Computed values

At the r²SCAN level, trigonal ZrTaGaC [P3̄m1] shows a reflectivity R(λ = 589 nm) of 46.86 %, an index of refraction n for 589 nm light of 3.546, an extinction coefficient κ (λ = 589 nm) of 2.455, an index of refraction n for 193 nm light of 2.016 and an extinction coefficient κ (λ = 193 nm) of 2.172.

At the r²SCAN level, tetragonal CoPt₂Pd [P4/mmm] shows a density of states N(E) averaged over approximately E_F ± 0.2 eV of 0.830 states/eV per atom, a ⟨v_F⟩ of 4.752 10⁵ m/s, a spin polarization P close to the Fermi level of -46.52 % and a max. atomic spin moment m_s of 2.215 μ_B.

According to LDA+SOC, tetragonal rutile SnO₂ (remark: doubtful: it includes the strain energy of another functional's geometry) has a ΔE (vs. P1 phase) of -591.1 meV atom⁻¹.

At the PBEsol+DMFT level, orthorhombic Fe₅Co₆Pb [Immm] shows a largest persistent d-electron local moment in the paramagnet of 2.455 μ_B and a maximum equal-time d-shell moment of 2.703 μ_B.

According to LAK, orthorhombic WCoGe [Pnma] (remark: doubtful: it includes the strain energy of another functional's geometry) has a formation energy per atom of 0.2 eV atom⁻¹.

According to LDA, tetragonal LiNi₂Al [P4/mmm] has a cell volume per atom of 11 Å3/atom.

According to rVV10, CdI2-type NiO₂ (uniaxial strain ∥ [0001]: +1.5%) (remark: doubtful: it relaxed to a cell whose proportions differ from the given one's by over 8%) has a cell volume per atom of 10 Å3/atom.

At the PBEsol level, MgGeO₃ ilmenite (uniaxial strain ∥ [0001]: -1%) shows a harmonic mean of the directional hole effective masses of 2.102 mₑ, an energy relative to the unstrained structure of 0.918 meV atom⁻¹ and a uniaxial tensile stress (negative in compression) of -2.645 GPa.

At the r²SCAN level, tetragonal USiS [P4/nmm] (biaxially strained by +2.4% in the (001) plane, cell otherwise fixed) shows a computed electronic band gap of 0.0 eV.

According to optPBE-vdW, tetragonal GeCO₄ [I4̄] has a median optical transition energy of 11.15 eV.

According to BEEF-vdW, orthorhombic Sc₂Se₃ [Fddd] (uniaxial strain ∥ [001]: +1.5%) has a computed minimum direct energy gap of 0.761 eV. Experimentally, unstrained Sc2Se3 (Fddd) has a band gap of 2.13 eV.

According to LDA, Ta2Nb2Cr6CoNi [P2/m] has a computed electronic band gap of 0.0 eV.

At the PBEsol level, tetragonal Sr₂NiWO₆ [I4/m] (uniaxial strain ∥ [001]: +1%) (remark: doubtful) shows a CBM effective mass of 0.69 mₑ.

According to HSE06, Ba2ScBiZr2O9 [Cmmm] has a lowest photon energy hν with α ≥ 10 μm⁻¹ of 3.775 eV, a reflectivity R(λ = 589 nm) of 16.06 %, an index of refraction n for 589 nm light of 2.338, an extinction coefficient κ (λ = 589 nm) of 0.000, an index of refraction n for 193 nm light of 2.299 and an extinction coefficient κ (λ = 193 nm) of 0.983.

At the PBEsol level, monoclinic Rh₆PdCu [C2/m] (remark: without LO-TO splitting) shows a highest phonon wavenumber at q = 0 (without LO–TO splitting) of 246 cm⁻¹.

According to MACE-MPA-0 (machine-learned potential), monoclinic FeCo₂Pt₃ [Cm] (remark: doubtful) has a c44 of 59.69 GPa, a Poisson's ratio from the Hill-averaged bulk and shear moduli of 0.338, a polycrystalline longitudinal elastic wave velocity v_l of 4.553 km s⁻¹, a polycrystalline shear wave velocity of 2.255 km s⁻¹ and a Debye temperature from elastic wave velocities of 313.9 K.

According to r2SCAN+SOC, trigonal CsHgTlCl₆ [P312] (remark: doubtful: it includes the strain energy of another functional's geometry) has a formation energy per atom of -1.2 eV atom⁻¹.

At the PBEsol level, rhombohedral NiAgCu₅ [R3m] (+1% biaxial strain parallel to (0001)) shows a density of states N(E) averaged over approximately E_F ± 0.2 eV of 0.447 states/eV per atom, an energy relative to the unstrained structure of 2.270 meV atom⁻¹ and a half-trace of the in-plane stress tensor (compression negative) of 2.853 GPa.

At the PBEsol level, hexagonal Ba₃Sb₂P [P6̄2m] (remark: doubtful: the gap is so narrow that the bands may be inverted) shows a harmonic mean of the directional hole effective masses of 0.552 mₑ.

At the PBEsol level, SrMoO3 [Imma] (+1.6% biaxial strain in the (001) plane, other dimensions held) shows a density of states N(E) averaged over approximately E_F ± 0.4 eV of 0.384 states/eV per atom, an energy relative to the unstrained structure of 8.502 meV atom⁻¹ and a half-trace of the in-plane stress tensor (compression negative) of 6.654 GPa.

According to SevenNet-0+D3(BJ) (machine-learned potential), C6H4F4I2N2 [P-1] has a cell volume per atom of 14 Å3/atom. When it is measured, the volume is 15.10 Å³/atom (180 K, diffraction).

At the mBEEF level, tetragonal NbIrGa₅ [P4/mmm] shows a cell volume per atom of 16 Å3/atom.

At the PBEsol level, tetragonal WRu₈ [I4/mmm] shows a bulk modulus K of 339 GPa.

According to r²SCAN, tetragonal LuSb₂O₄Cl [P4/mmm] has a Debye temperature from elastic wave velocities of 351.9 K.